According to DFT (r2SCAN), ScCr$_{4}$C$_{4}$ (scandium chromium carbide) (I4/m, tetragonal) has a volume of 10.3 Å3/atom.
According to DFT (r2SCAN), bismuth telluride (R$\bar{3}$m, rhombohedral) has a volume of 33.6 Å3/atom. When Bi2Te3 (R-3m) is measured, the volume is 33.95 Å³/atom (diffraction).
According to DFT-PBEsol, ordered Hg$_{0.75}$Cd$_{0.25}$S$_{0.5}$Se$_{0.5}$ (R$\bar{3}$m, rhombohedral) has a volume of 21.5 Å3/atom.
According to DFT-PBEsol, SmZn5 (P6/mmm) has a volume of 17.0 Å3/atom. In the lab, it shows a volume of 17.68 Å³/atom (diffraction).
At the GFN1-xTB (tight binding) level, In$_{4}$GaYN$_{6}$ (indium gallium yttrium nitride) (P3, trigonal) shows a volume of 13.3 Å3/atom.
At the r2SCAN+D3(BJ) level, NaC$_{9}$H$_{7}$O$_{7}$ (P$\bar{1}$, triclinic) (-0.5% uniaxial strain along [001]) shows a volume of 9.7 Å3/atom. When unstrained NaC9H7O7 (P-1) is measured, the volume is 10.08 Å³/atom (296 K, diffraction).
At the MACE-MPA-0 (machine-learned potential) level, Sr$_{2}$CoAuIn$_{4}$ intermetallic (Amm2, orthorhombic) shows a volume of 25.2 Å3/atom.
At the PET-OMAD-S (machine-learned potential) level, ZrNiGe (zirconium nickel germanide) (Pnma, orthorhombic) (+3% uniaxial strain along [100]) shows a volume of 15.4 Å3/atom.
At the MACE-MPA-0 (machine-learned potential) level, Y3Cu3AlIn2 (Ama2) shows a volume of 20.7 Å3/atom.
According to DFT-PBEsol, CoNi$_{2}$CuSn$_{4}$ intermetallic (P3m1, trigonal) has a volume of 17.0 Å3/atom.
According to DFT (r2SCAN), Nb$_{3}$Cr$_{2}$ intermetallic (P4/mmm, tetragonal) has a volume of 15.3 Å3/atom.
At the PET-MAD-S 1.6 (machine-learned potential) level, Li$_{2}$RaTiSe$_{4}$ (lithium radium titanium selenide) (I$\bar{4}$2m, tetragonal) shows a volume of 27.7 Å3/atom.
At the DFT-PBEsol level, cesium copper tribromide (I4/mmm, tetragonal) shows a volume of 29.1 Å3/atom. Experimentally, CsCuBr3 (C2221) has a volume of 30.98 Å³/atom (diffraction).
According to DFT-PBEsol, Fr$_{2}$PdF$_{5}$ (francium palladium fluoride) (P4/mmm, tetragonal) (-0.5% biaxial strain in the (001) plane) has a volume of 22.4 Å3/atom.
According to PET-OMat-S (machine-learned potential), cubic Ba2BiTaO6 (Fm-3m) (at 2.5 GPa) has a volume of 16.1 Å3/atom.
At the DFT-PBEsol level, lithium disulfide (P6$_{3}$/mmc, hexagonal) (+4.5% biaxial strain in the (0001) plane) shows a volume of 17.2 Å3/atom.
At the DFT-PBEsol level, FeGaAl intermetallic (I4mm, tetragonal) shows a volume of 12.7 Å3/atom.
At the rSCAN level, delta-tungsten carbide shows a volume of 10.4 Å3/atom. In the lab, it shows a volume of 10.38 Å³/atom (diffraction).
At the DFT (r2SCAN) level, Cs$_{2}$ZrI$_{3}$Cl$_{3}$ (Fmm2, orthorhombic) shows a volume of 40.2 Å3/atom.
At the MACE-MPA-0 (machine-learned potential) level, Ir$_{9}$Pt intermetallic (P$\bar{6}$m2, hexagonal) shows a volume of 14.6 Å3/atom.
At the r2SCAN+D3(BJ)-ATM level, SC16 gallium arsenide (Pa$\bar{3}$, cubic) (+1.6% biaxial strain in the (001) plane) shows a volume of 21.3 Å3/atom. Measurements on unstrained GaAs (F-43m) find a volume of 22.59 Å³/atom (diffraction).
At the DFT-PBEsol level, AuCo$_{2}$Sn$_{2}$ intermetallic (Pmma, orthorhombic) shows a volume of 16.0 Å3/atom.
At the SCAN level, Au$_{2}$Sn intermetallic (Fm$\bar{3}$m, cubic) shows a volume of 21.6 Å3/atom.
At the SevenNet-l3i5 (machine-learned potential) level, RhCo$_{3}$Ag$_{3}$Cu intermetallic (P$\bar{4}$m2, tetragonal) (-2.25% biaxial strain in the (110) plane) shows a volume of 13.9 Å3/atom.
According to SG4, Sc$_{2}$Ti$_{2}$BiSb (scandium titanium bismuth antimonide) (Cmcm, orthorhombic) has a volume of 20.9 Å3/atom.
At the SevenNet-l3i5 (machine-learned potential) level, Sr$_{2}$CuAuO$_{4}$ (strontium copper gold oxide) (C2/m, monoclinic) shows a volume of 15.7 Å3/atom.
At the DFT-PBEsol level, PbMgLa$_{2}$O$_{5}$ (lead magnesium lanthanum oxide) (Immm, orthorhombic) shows a volume of 14.9 Å3/atom.
According to DFT-PBEsol, nickel monosilicide (Pmmm, orthorhombic) has a volume of 11.0 Å3/atom. As measured, NiSi (Pnma) has a volume of 12.09 Å³/atom (diffraction).
At the PET-OMAD-S (machine-learned potential) level, ordered ReAl$_{0.5}$Ga$_{0.5}$Si (P2$_{1}$/m, monoclinic) shows a volume of 13.5 Å3/atom.
According to DFT-PBEsol, rutile-type zirconia has a volume of 12.7 Å3/atom. Measurements on ZrO2 (P21/c) find a volume of 11.74 Å³/atom (diffraction).
According to DFT-PBEsol, stannite-type silver zinc tin sulfide (at 1.5 GPa) has a volume of 21.7 Å3/atom.
According to PET-MAD-S 1.6+D3(BJ) (machine-learned potential), cubic perovskite cesium cadmium fluoride has a volume of 17.7 Å3/atom.